First-principles data

MACE-MPA-0 (machine-learned potential) run on MgSc2O4 (space group Fd-3m) finished: formation energy = -3.43 eV/atom
LDA run on tin carbide (space group P6_3mc) finished: volume = 15.9 Å³/atom
PBEsol run on diamond cubic silicon (space group Fd-3m) finished: shear modulus (Hill average) = 61.22 GPa, Young's modulus (Hill average) = 150.8 GPa, elastic constant C11 = 156.2 GPa, elastic constant C12 = 62.37 GPa, elastic constant C44 = 73.17 GPa [experiment: shear modulus 66.5 GPa, Young's modulus 165 GPa, C11 166 GPa (diamond, ultrasonic wave propagation), C12 63.9 GPa (cubic, single crystal, 298 K), C44 79.6 GPa (cubic, single crystal, 298 K)]
PBEsol run on Fe2Ru3Ni3 (space group Pmmm), -2.4% uniaxial strain along [010] finished: magnetic moment = 0.77 μB/atom
SevenNet-0 (machine-learned potential) run on manganese vanadium bismuth bromide MnVBi2Br2 (space group Pm) (remark: not the ground state) finished: shear modulus (Hill average) = 11.10 GPa, Young's modulus (Hill average) = 29.70 GPa
MS2 run on CuBiTeCl2 (space group Cmcm) (remark: doubtful: it includes the strain energy of another functional's geometry) finished: formation energy = -0.44 eV/atom
r2SCAN run on ruthenium germanide Ru2Ge3 (space group P-4c2), (001) plane strained biaxially by +1.5%, remaining dimensions unchanged finished: electron effective mass = 2.16 m_e
LDA run on ordered GeS0.25Se0.25Te0.5, 2D form, in-plane ε_xx = ε_yy = +1% finished: electron effective mass = 0.17 m_e